crystal & symmetry & system & functional & remark & volume [Å³ per atom] & lab value \\
\hline
MgPb₃S₄ & P4/mmm & biaxially strained by +2% in the (001) plane & HSE06 hybrid DFT & - & 26 & - \\
S₅Sb₆Se & P1 & at 1 GPa & r²SCAN+D3(BJ) & - & 26 & - \\
CuNb₅ & P4/mmm & - & SevenNet-l3i5 (machine-learned potential) & - & 17 & - \\
Se & R-3m & at 4 GPa & r²SCAN+D3(BJ) & - & 23 & Se (P21/c) at ambient pressure: volume = 29.25 Å³/atom (150 K, diffraction) \\
BePPbSb & Cc & - & DFT (PBEsol) & - & 24 & - \\
Mg3Y4Co2 & P2/m & +0.75% uniaxial strain along [100] & SevenNet-0 (machine-learned potential) & - & 24 & - \\
Ta4Os2NiPdSn4 & I-4 & +1.5% biaxial strain in the (001) plane & DFT (PBEsol) & - & 19 & - \\
Y3PbC & Pm-3m & +0.8% biaxial strain in the (110) plane & TM & - & 24 & - \\
ilmenite-type CuVO3 & R-3 & +1.5% uniaxial strain along [0001] & MACE-MPA-0 (machine-learned potential) & - & 11 & - \\
AuLuPd₄ & F4̄3m & - & HISS & - & 17 & - \\
GaPd₂Y₄Zn & R3̄m & - & HSEsol & - & 22 & - \\
V7Rh & I4/mmm & -2% biaxial strain in the (001) plane & r2SCAN meta-GGA & - & 13 & - \\
GeMn₂Sn & I4mm & biaxially strained by +3% in the (001) plane & MACE-MPA-0 (machine-learned potential) & - & 17 & - \\
NiSi₄Zr₄ & C2/m & - & DFT (PBEsol) & - & 16 & - \\
Ca2AlCrF10 & P-1 & at 6 GPa & DFT (PBEsol) & - & 12 & - \\
Fe3RhPt2 & P3m1 & - & HISS & - & 14 & - \\
Pt₅Re₃ & Cmmm & - & SevenNet-0 (machine-learned potential) & - & 15 & - \\
AgBaNaS₄Sn & I4̄ & - & PET-OMat-S (machine-learned potential) & - & 27 & - \\
F₆NO₂P & C2/m & at 1 GPa & SevenNet-0+D3(BJ) (machine-learned potential) & - & 12 & - \\
Ir₈Ni & I4/mmm & at 5 GPa & MACE-MPA-0 (machine-learned potential) & - & 14 & - \\
alpha-PbO2-type O₂Sn & Pbcn & under uniaxial strain of -1.2% in the [001] direction & HSE06 hybrid DFT & - & 12 & unstrained O2Sn (P42/mnm): volume = 11.91 Å³/atom (diffraction) \\
C10H8 & P21/c & at 1 GPa & r²SCAN+D3(BJ) & - & 9 & C10H8 (P21/c) at ambient pressure: volume = 10.22 Å³/atom (173 K, diffraction) \\
Pt₄S & P4̄2₁c & - & MS-PBEl & - & 15 & - \\
BaVF6 & R-3m & - & SevenNet-l3i5 (machine-learned potential) & - & 15 & - \\
Al6N5Sb & R3 & - & HSE06 hybrid DFT & - & 13 & - \\
AuIn₂Pd₆ & C2/m & - & PET-OMat-S (machine-learned potential) & - & 17 & - \\
Pd₆Se & R3̄m & - & DFT (PBEsol) & - & 15 & - \\
Cs2KVCl6 & Fm-3m & - & MACE-MPA-0 (machine-learned potential) & - & 32 & - \\
Ba₂CrNbO₆ & Fm3̄m & under uniaxial strain of -1.6% in the [111] direction & DFT (PBEsol) & not the ground state & 13 & - \\
Fe6PtPd & Cm & - & EAM (force field) & - & 12 & - \\
AgPt₆Zr & P4/mmm & biaxially strained by +1.2% in the (001) plane & EAM (force field) & - & 16 & - \\
HgPb₂Se₃SnTe & Pm & at 6 GPa & r2SCAN meta-GGA & - & 26 & - \\